r2SCAN predicts that an antimony-for-silicon substitution (Sb_Si) (6-fold site) in Ni12Zr2Si7 [P-3, trigonal] (sublattice concentration 1/14) has a length of lattice vector a of 9.204 Å, a unit cell dimension c of 3.565 Å, an average distance from the impurity site to the 6 nearest atoms of 2.450 Å and a ΔV_atom/V_atom of 1.902 %.
HSE06 gives a tantalum-for-tin substitution (Ta_Sn) in a sheet of SnTeS4 (sublattice concentration 1/12) an ionization energy of 5.8 eV.
r2SCAN gives the (100) surface of Ga5PSb4 [Imm2] (8.5 Å film) an ionization energy of 4.9 eV.
optB86b-vdW predicts that a bromine-for-selenium substitution (Br_Se) in TaNa2RbSe4 [I-42m, tetragonal] (sublattice concentration 1/16) (remark: doubtful: the moment doesn't fit the electron count, so bands are partly filled on this k-mesh) has a cell spin magnetic moment of 0.749 Bohr magnetons and a maximum site-projected spin moment of 0.418 Bohr magnetons.
PBEsol predicts that In3AgPt2Y3 [P-62m, hexagonal] has a lowest q = 0 optical phonon frequency ν_opt (minus sign if imaginary) of 79.14 cm^-1.
r2SCAN predicts that a niobium-for-tantalum substitution (Nb_Ta) in GaCoTaLi [F-43m, cubic] (sublattice concentration 1/8) has a length of lattice vector a of 5.872 Å, an average distance from the impurity site to the 8 nearest atoms of 2.541 Å and a ΔV_atom/V_atom of 0.086 %.
HSE06 gives the (110) face of AuRuTi2 [P4/mmm, tetragonal] (4.3 Å thick layer) a N(E) within ~0.2 eV of EF of 0.790 states/eV per atom.
PBEsol predicts that the (110) surface of BaIr8P4 [I4/m] (22.0 Å film) has a work function φ of 5.2 eV.
r2SCAN+D3(BJ)-ATM+SOC gives ordered WS1.4Se0.6 [Cm, monoclinic] (remark: doubtful: it includes the strain energy of another functional's geometry) an enthalpy of formation of -0.9 eV/atom.
rVV10 predicts that Zr4TaS10 [C2/m] has a N(E) within ~0.4 eV of EF of 0.300 states/eV per atom, a GH of 25.65 GPa, a Hill-averaged Young's modulus of 63.65 GPa and a Poisson's ratio νH in the Hill approximation of 0.241.
r2SCAN+rVV10 predicts that the (010) surface of Mo2AsS2 [P21/m] (9.5 Å film) has a specific surface energy of 1.5 J m⁻².
HSE06 gives BaPb5HfO8 [Immm] a V/N of 18 Å^3/atom.
r2SCAN predicts that Fe substituting for Ni in La2NiRuO6 [P21/c] (1 in 4) has an energy of substitution of -0.8 eV.
r2SCAN+D3(BJ)-ATM predicts that an aluminum-for-molybdenum substitution (Al_Mo) in A15 trimolybdenum silicide (sublattice concentration 1/24) has an energy of substitution of 0.8 eV.
HSE06 gives a manganese-for-magnesium substitution (Mn_Mg) (site 2 of 2) in β-magnesium molybdate (sublattice concentration 1/8) a calculated largest energy gap near the Fermi level of 3.979 eV, a calculated ε(lowest unoccupied) − ε(highest occupied) of 3.979 eV, a cell spin magnetic moment of 5 Bohr magnetons and a maximum site-projected spin moment of 4.357 Bohr magnetons. Measurements on MgMoO4 (C2/m) find an optical gap of 4.97 eV (the energy at which the edge's Urbach tails converge, from 100 to 500 K, by optical absorption, on a single crystal).
MACE-MPA-0 (machine-learned potential) predicts that InAgAu [P4/nmm, tetragonal] (remark: without LO-TO splitting) has a maximum zone-center phonon frequency (no LO-TO splitting) of 129 cm^-1.
r2SCAN gives BeO (beryllium oxide) [P6_3/m, hexagonal] a V/N of 8 Å^3/atom. Measurements on BeO (P63mc) find a volume of 6.90 Å³/atom (diffraction).
PBEsol predicts that a neutral vacancy on the tin sublattice (V_Sn) in Sn2ScLa9 [P4/mmm, tetragonal] (24 atoms per supercell, pure elements as reference) has an E_form of 3.7 eV.
r2SCAN+rVV10 predicts that ordered V6Mo0.5W0.5Mn [I4/mmm, tetragonal] has a V/N of 13 Å^3/atom.
r2SCAN gives a tellurium-for-arsenic substitution (Te_As) in Ga6P4AsSb [Pm, monoclinic] (sublattice concentration 1/4) a calculated largest energy gap near the Fermi level of 0.756 eV and a calculated ε(lowest unoccupied) − ε(highest occupied) of 0.000 eV.
LDA gives WMoAl2 [P4mm] a N(E) within ~0.4 eV of EF of 0.533 states/eV per atom.
PBEsol+DMFT gives a neutral Pt vacancy (site 1 of 2) in MoVPt2Se8 [P2] (24-atom cell) a maximum long-time d-shell magnetic moment in the paramagnetic phase of 0.280 Bohr magnetons and a largest unscreened (instantaneous) d-shell local moment of 1.833 Bohr magnetons.
HSE06 predicts that the (010) face of Mo2WTa [Immm, orthorhombic] (6.7 Å thick layer) (remark: doubtful: it includes the strain energy of another functional's geometry) has a specific surface energy of 3.4 J m⁻².
PET-OMat-S (machine-learned potential) gives CuAg3Cd2Ge2S4Se4 [C2] a GH of 17.61 GPa, a Hill-averaged Young's modulus of 47.47 GPa, an ω_max(Γ) of the simulation cell of 329.4 cm^-1, an enthalpy of mixing ΔH_mix from the Fmm2 end members Cu2CdGeS2Se2 and Ag2CdGeS2Se2 of 4.908 meV atom⁻¹, a Poisson's ratio νH in the Hill approximation of 0.348 and a longitudinal wave velocity of the polycrystalline aggregate of 3.850 km s⁻¹.
r2SCAN predicts that NiLiNaKO2 [I-4m2, tetragonal] has a magnetization M of 0.2 μ_B/atom.
MS-B86bl predicts that the (0001) face of Pt3Ca4 [R-3m, rhombohedral] (7.9 Å thick layer) has a specific surface energy of 0.5 J m⁻².
HSE06 predicts that Cl substituting for Te (12-fold site) in Pd20Te7 [R-3] (1 in 14) has a N(E) within ~0.4 eV of EF of 0.344 states/eV per atom.
HSE06 gives a neutral As vacancy (site 1 of 5) in Ga8P3As5 [R3m] (48-atom cell) a calculated largest energy gap near the Fermi level of 0.340 eV and a calculated ε(lowest unoccupied) − ε(highest occupied) of 0.000 eV.
HSE06 gives a (010) thin film of OsTe2 (osmium ditelluride) (roughly 13 Å in thickness, outermost Te sites occupied by Se) an E_vac − E_CBM of 4.5 eV.
r2SCAN+rVV10+SOC gives the (110) surface of LaTl5S4 [C2/m] (8.1 Å film) (remark: doubtful: it includes the strain energy of another functional's geometry) a specific surface energy of 0.5 J m⁻².
PBEsol predicts that a (10-10) film of RhPdAs (about 11 Å thick (on the ordered crystal's own axes), with Pt for the outermost Pd) has a mean distance to the closest neighbouring atom of 2.433 Å, a thickness t measured between outermost atomic centres of 9.507 Å and a nearest-neighbour separation between a substitutional atom and the host film of 2.437 Å.
r2SCAN+D4 gives ordered LaP0.2Sb0.8 [I4/mmm, tetragonal] an enthalpy of formation of -1.6 eV/atom.